Computed values

crystal  space group  observed  method  remark  volume per atom [Å³ per atom]
tetragonal ordered V$_2$Te$_{0.75}$Se$_{0.25}$  I4mm  -  HSE06+D3(BJ)  -  16.1
monoclinic ordered WS$_{1.5}$Se$_{0.5}$  Pm  -  GFN1-xTB (tight binding)  doubtful: it relaxed to a cell whose proportions differ from the given one's by over 8%  17.3
tetragonal CGa2Mn2Y  #123  -  HSE06  -  15.4
tetragonal lutetium arsenate  P4/nbm  LuAsO4 (I41/amd): volume 12.53 Å³/atom (diffraction)  PET-OMAD-S (machine-learned potential)  -  11.4
orthorhombic Y$_4$SbS$_3$  Cmmm  -  r2SCAN  -  23.3
orthorhombic ordered Hf$_{0.5}$Ti$_{0.5}$Zn$_2$  Pmmm  -  r2SCAN  -  15.8
thortveitite-type scandium pyrogermanate  C2/m  -  rigid-ion Morse (force field)  -  12.6
trigonal lanthanum(III) selenide  P$\bar{3}$m1  -  PBEsol  -  28.8